Calculated properties

Cu2InScO4 (P2/m) / r2SCAN meta-GGA (remark: doubtful) / hole mass (harmonic mean over directions): 4.084 m_e
NbRhCoAg (Pmmm), ε_biax = +3% in the (001) plane / DFT (PBEsol) / volume: 14.5 Å³/atom
InGaP2 (P-4m2) / revPBE+D3(BJ) / hole mass (harmonic mean over directions): 0.165 m_e
CuZnO2 (P3m1) / DFT (PBE) / density: 5.526 g/cm³ / mean distance to the nearest neighbour: 1.982 Å / lattice constant a: 3.245 Å / lattice constant c: 10.61 Å / mean distance from the Cu site to its 4 nearest neighbours: 1.982 Å
BaSrRu2O6 (Imm2) / SCAN (remark: doubtful: it includes the strain energy of another functional's geometry) / formation energy: -2.08 eV/atom
CoCuSi2 (Pmn2_1), ε_biax = -1.5% in the (100) plane / MACE-MPA-0 (machine-learned potential) / energy relative to the unstrained cell: 1.882 meV/atom / mean in-plane stress, positive in tension: -1.699 GPa
Ir2PtNiSi4 (Pm), +1.2% strain applied along the [100] axis / DFT (PBE) / lattice constant a: 5.484 Å / lattice constant b: 3.471 Å / lattice constant c: 6.008 Å / density: 10.90 g/cm³ / mean distance to the nearest neighbour: 2.395 Å / shortest distance from Si to its first shell of neighbours: 2.371 Å
CdSnO3 (C2/m) / DFT (PBEsol) / lattice constant b: 3.244 Å / lattice constant c: 7.378 Å / density: 6.805 g/cm³ / mean distance to the nearest neighbour: 2.052 Å / β of the conventional cell: 106.6 ° [observed: CdSnO3 (perovskite type, Pnma): density 7.615 g/cm³ (X-ray cell volume)]
Ni2GeSi (Pmm2) / DFT (PBEsol) (remark: doubtful: it includes the strain energy of another functional's geometry) / formation energy: -0.31 eV/atom
cubic aluminium nitride (F-43m) / DFT (PBEsol) / volume: 10.5 Å³/atom [observed: AlN (P63mc): volume 10.43 Å³/atom (diffraction)]
Sn3C2Ge (I-4m2), +1% strain applied along the [110] axis / DFT (PBEsol) / mean transverse strain: -0.326 %
TiSeTe (Pm) / r2SCAN+rVV10 (remark: doubtful: it includes the strain energy of another functional's geometry) / formation energy: -1.04 eV/atom
PdCu2O4 (I4_1/a), using the NiCu2O4 cell parameters / DFT (PBEsol) / computed band gap: 0.00 eV
SbBAs2 (P-3m1) / rev-vdW-DF2 / density of states within about 0.2 eV of the Fermi level: 0.368 states/eV per atom
RuCo7 (Amm2) / DFT (PBE) / lattice constant a: 2.530 Å / lattice constant b: 8.137 Å / lattice constant c: 8.739 Å / density: 9.480 g/cm³ / mean distance to the nearest neighbour: 2.463 Å / shortest distance from Ru to its first shell of neighbours: 2.530 Å
TaTi2Co6 (C222) / DFT (PBEsol) / volume: 12.0 Å³/atom
CdSn3O4 (P4mm) / DFT-LDA (remark: doubtful: it includes the strain energy of another functional's geometry) / formation energy: -1.35 eV/atom
Mn2PBr (R3m), at 2 GPa / DFT (PBE) (remark: not the ground state) / volume: 20.0 Å³/atom
NbWS3Se (P3m1) / optB88-vdW (remark: doubtful: it includes the strain energy of another functional's geometry) / formation energy: -1.03 eV/atom
molybdenum sulfoselenide (P-6m2) / PET-MAD-S 1.6+D3(BJ) (machine-learned potential) / volume: 19.2 Å³/atom
ScTaZnAs (Pmmn) / r2SCAN meta-GGA / lattice constant a: 3.586 Å / lattice constant b: 5.304 Å / lattice constant c: 7.848 Å / density: 8.147 g/cm³ / mean distance to the nearest neighbour: 2.607 Å
lithium hexafluorophosphate (R-3) / GW (G0W0@PBE) / computed band gap: 12.99 eV
HfTi2C3 (C2/m), +1% uniaxial strain along [100] / PET-MAD-S 1.6 (machine-learned potential) / energy relative to the unstrained cell: 1.343 meV/atom / uniaxial stress, positive in tension: 3.939 GPa
cubic GeTe (Fm-3m) / HSE06 hybrid DFT / computed band gap: 0.35 eV [observed: GeTe (R3m): optical gap 0.8 eV (crystalline, approximate absorption edge, probably Burstein-shifted above the true gap)]
In3P2As (Imm2) / DFT (PBEsol) / volume: 26.3 Å³/atom
NaMnP3O9 (P-6c2) / PBE+U / magnetic moment: 0.00 μB/atom
Zr3CN (R3c) / PET-OMat-S (machine-learned potential) / shear modulus (Hill average): 96.30 GPa / Young's modulus (Hill average): 244.4 GPa / elastic constant C11: 302.6 GPa / elastic constant C12: 114.3 GPa / elastic constant C13: 108.5 GPa / elastic constant C33: 319.4 GPa
Ti2Mo2C3 (R3m) / DFT (PBEsol) / formation energy: -0.40 eV/atom
Na2Be3S4 (P-6m2) / DFT (PBEsol) / static dielectric constant: 6.5
LaAl4 (I4/mmm) / DFT (PBEsol) / volume: 20.8 Å³/atom
HfNb3O8 (Pmmm), +1.6% biaxial strain parallel to (001), zero out-of-plane strain / r2SCAN meta-GGA / mean distance to the nearest neighbour: 2.056 Å / shortest distance from Hf to its first shell of neighbours: 2.078 Å / longest distance from Hf to its first shell of neighbours: 2.084 Å
BVO4 (Cmmm) / PET-OMat-S (machine-learned potential) (remark: doubtful: it relaxed to a cell whose proportions differ from the given one's by over 8%) / volume: 9.1 Å³/atom